First-principles data

Calculations on B2 RuAl (Pm-3m) (+2.4% biaxial strain in the (001) plane) with DFT-r2SCAN yield a mean atomic volume of 13.6 Å^3/atom. Experiment gives unstrained RuAl (Pm-3m) a volume of 13.39 Å³/atom (diffraction).
With PET-OMat-S (machine-learned potential), we obtain for 21R-silicon carbide a mean atomic volume of 10.5 Å^3/atom. In experiments on SiC (P3m1), the volume is 10.34 Å³/atom (diffraction).
Calculations on Ga5Al5C6P2 (P3m1, No. 156) with MACE-MPA-0 (machine-learned potential) (remark: without LO-TO splitting) yield a highest Γ-point phonon frequency of 708 cm-1.
Calculations on In2GaSb3 (indium gallium antimonide) (P-3m1, No. 164) with DFT-PBE yield a formation enthalpy of 0.04 eV atom⁻¹.
With DFT-r2SCAN, we obtain for Ni (Fm-3m) a bulk modulus B0 of 218 GPa. When it is measured, the bulk modulus is 180 GPa (fcc).
Calculations on Li2CuSb (lithium copper antimonide) (F-43m, No. 216) (biaxially strained by +2% in the (001) plane) with DFT-PBEsol yield a lowest zone-centre optic mode frequency (negative when imaginary) of 123.9 cm-1.
Calculations on Rb2Cs2Se3S3 (Cm, No. 8) with DFT-PBE (remark: doubtful) yield a harmonic mean of the directional hole effective masses of 3.753 m₀.
Calculations on LiMn3O4 (lithium manganese oxide) (C2/m, No. 12) with PBE+U yield a lattice parameter along the a axis of 6.301 Å, a b of 8.428 Å, a c-axis length of 6.334 Å and a conventional unit-cell parameter β of 93.20 °.
Calculations on kesterite silver zinc tin sulfide with HSE06@PBE yield a computed direct band gap of 1.512 eV.
With DFT-PBE, we obtain for PbCdTe2 (C2/m) (-1.5% biaxial strain in the (001) plane) a ΔE vs. the undeformed cell of 3.526 meV atom⁻¹ and an average of the two in-plane principal stresses (tension taken as positive) of -1.155 GPa.
Calculations on tungsten diphosphide (C2/m, No. 12) with DFT-r2SCAN yield a formation enthalpy of -0.39 eV atom⁻¹.
With PBE+D3(BJ), we obtain for Si3GeSn2 (Imm2, No. 44) (remark: doubtful: the gap is so narrow that the bands may be inverted) a harmonic mean of the directional hole effective masses of 0.099 m₀.